Calculated properties

compound  space group  system  functional  result  observed
Mg2Ge2P3As  Pm  P1 order with 58% unlike pairs  r²SCAN  average volume per atom 23 Å³ per atom  -
cubic K2TeBr6  Fm-3m  -3% uniaxial strain along [001]  HSE06  calculated VBM–CBM gap 2.5 eV  unstrained K2TeBr6 (P21/c): optical gap 2.17 eV (optical)
CH3Cl  P21/c  at 2 GPa  LDA  lowest zone-center optical phonon frequency (negative if imaginary) 56.86 cm⁻¹  -
Ag5Li3  P4/mmm  -  PBEsol  near-Fermi-level density of states (DOS, window half-width ≈ 0.2 eV) 0.336 states/eV per atom  -